Computed values

monoclinic AuInS₃ (Cc) (under biaxial strain of -1.5% in the (001) plane) was studied in HSE06@PBE, where its calculated smallest direct gap equals 2.397 eV.
Within r2SCAN meta-GGA, orthorhombic HfSnO₄ (Cmmm) is found to have a calculated smallest direct gap of 3.054 eV.
Within DFT (PBE), a sheet of ordered In₀.₅Ga₀.₅NbS₂Se₂ is found to have a calculated smallest direct gap of 0.192 eV.
hexagonal SnC (P6₃mc) was studied in HSE06@PBE, where its calculated smallest direct gap equals 1.587 eV.
orthorhombic Hf₃SiO₈ (Immm) (-0.8% strain applied along the [010] axis) was studied in HSE06@PBE, where its calculated smallest direct gap equals 4.613 eV.
In the lab, unstrained W0.5Mo0.5Se2 (alloy, P63/mmc) shows a smallest direct gap of 1.6 eV (80 K, reflectance). orthorhombic ordered W₀.₅Mo₀.₅Se₂ (Pmma) (under biaxial strain of +2% in the (100) plane) was studied in GFN1-xTB (tight binding), where its calculated smallest direct gap equals 1.319 eV.
Within RPBE, tetragonal Zr₂LaRbO₆ (P4/mmm) is found to have a calculated smallest direct gap of 3.187 eV.
Within r²SCAN+D3(BJ)-ATM, hexagonal HfSiO₄ (P6̄m2) (under biaxial strain of -2% in the (101̄0) plane) is found to have a calculated smallest direct gap of 5.277 eV.
GaBAs2 (R3m) (+3% biaxial strain in the (0001) plane) was studied in DFT (PBEsol) (remark: doubtful: the gap is so narrow that the bands may be crossed or inverted), where its calculated smallest direct gap equals 0.110 eV.
rhombohedral ordered In₁.₅Al₀.₅O₃ (R3) was studied in DFT (PBE), where its calculated smallest direct gap equals 1.665 eV.
rhombohedral Pb₃AsPO₈ (R3m) (under an applied pressure of 2 GPa) was studied in vdW-DF-C09, where its calculated smallest direct gap equals 3.229 eV.
Within HSE06 hybrid DFT, a sheet of Sb₂Te₃ (remark: doubtful) is found to have a calculated smallest direct gap of 1.197 eV.
Within DFT-LDA, monoclinic H₄SnN₂F₂ (C2/m) (+0.75% [001]/[010] shear strain) is found to have a calculated smallest direct gap of 3.175 eV.
Within r2SCAN meta-GGA, tetragonal ordered TlIn₀.₅Ga₀.₅Se₂ (I4̄2m) (+3% strain applied along the [001] axis) is found to have a calculated smallest direct gap of 1.152 eV.
Within PBE0@PBE, a sheet of ZrSn2PtSe8 (+0.75% biaxial strain in its plane) is found to have a calculated smallest direct gap of 1.595 eV.
Measurements on unstrained MgO (rock-salt, Fm-3m) find a band gap of 7.8 eV (approximate). h-MgO (P63/mmc) (-2.4% biaxial strain in the (11-20) plane, other dimensions held) was studied in HSE06@PBE, where its calculated smallest direct gap equals 5.160 eV.
Measurements on unstrained TaNO (P21/c) find a smallest direct gap of 2.67 eV (powder, optical). Within HSE06@PBE, beta-TaNO (P2₁/c) (under biaxial strain of +0.8% in the (010) plane) is found to have a calculated smallest direct gap of 3.615 eV.
When unstrained MgTe (β, wurtzite, P63mc) is measured, the band gap is 3.49 eV (direct). Within GW (G0W0 from PBE), wurtzite MgTe (P6₃mc) (under biaxial strain of -1% in the (0001) plane) is found to have a calculated smallest direct gap of 3.609 eV.
hexagonal GeSb4Te7 (P-3m1) was studied in HSE06 hybrid DFT (remark: doubtful: the step to a band edge, which was taken from another method's bands, may not hold here), where its calculated smallest direct gap equals 0.298 eV.
Within PBE0@PBE, Pb2ZrGeO6 (Amm2) is found to have a calculated smallest direct gap of 4.387 eV.
In the lab, Si (Cmcm) shows a smallest direct gap of 1.51 eV (single crystal, optical absorption). Within GFN1-xTB (tight binding), open-framework Si (Si24) (Cmcm) is found to have a calculated smallest direct gap of 0.541 eV.
Within HSE06@PBE, Zn3SeTe2 (P3m1) (+2% biaxial strain in the (0001) plane, other dimensions held) is found to have a calculated smallest direct gap of 1.400 eV.
monoclinic SnGeSiO₆ (Cc) was studied in SCAN, where its calculated smallest direct gap equals 3.370 eV.
Within GLLB-SC, trigonal ScGe₂SbTe₅ (P3m1) is found to have a calculated smallest direct gap of 0.712 eV.
trigonal Al₂LuYO₆ (P3̄m1) (under biaxial strain of -2.4% in the (0001) plane) was studied in HSE06@PBE, where its calculated smallest direct gap equals 6.162 eV.
chalcopyrite NaPN₂ (I4̄2d) (under biaxial strain of -2.4% in the (001) plane) was studied in PBE0@PBE, where its calculated smallest direct gap equals 7.003 eV.
CsNC (Amm2) was studied in HSE03, where its calculated smallest direct gap equals 6.498 eV.
Within GW (G0W0 from PBE), hexagonal CO₂ (P6₂22) (under an applied pressure of 6 GPa) is found to have a calculated smallest direct gap of 9.509 eV.
As measured, MgZnO2 (alloy, P63mc) has a band gap of 4.5 eV (film). MgZnO2 (R3m) (at 12 GPa) was studied in GW (G0W0 from PBE), where its calculated smallest direct gap equals 3.634 eV.
orthorhombic ordered Hf₀.₂₅Ti₀.₇₅O₂ (Cmmm) (under biaxial strain of +3% in the (100) plane) was studied in GFN1-xTB (tight binding), where its calculated smallest direct gap equals 1.406 eV.
monoclinic ordered CsO₃I₀.₅Br₀.₅ (Cm) (under biaxial strain of -1% in the (001) plane) was studied in DFT (PBE), where its calculated smallest direct gap equals 3.055 eV.
When TiBaO3 (P4mm) at ambient pressure is measured, the smallest direct gap is 3.05 eV (298 K, optical absorption). tetragonal perovskite TiBaO₃ (under an applied pressure of 7.5 GPa) was studied in GW (G0W0 from PBE), where its calculated smallest direct gap equals 3.583 eV.